Calculations on bismuth monotelluride [Fm3̄m] with DFT (r2SCAN) yield a V/N of 33.8 Å³/atom. Measurements on it find a volume of 33.85 Å³/atom (diffraction). Calculations on Cd1 P1 Sb1 [C2] with PET-MAD-S 1.6 (machine-learned potential) yield a frequency of the lowest Γ-point optical mode (negative values denote imaginary frequencies) of 47.83 cm^-1, a directionally averaged lattice thermal conductivity κ_L at 300 K of 2.675 W m⁻¹ K⁻¹ and a direction-averaged lattice contribution to the thermal conductivity at 300 K with every element isotopically pure of 2.696 W m⁻¹ K⁻¹.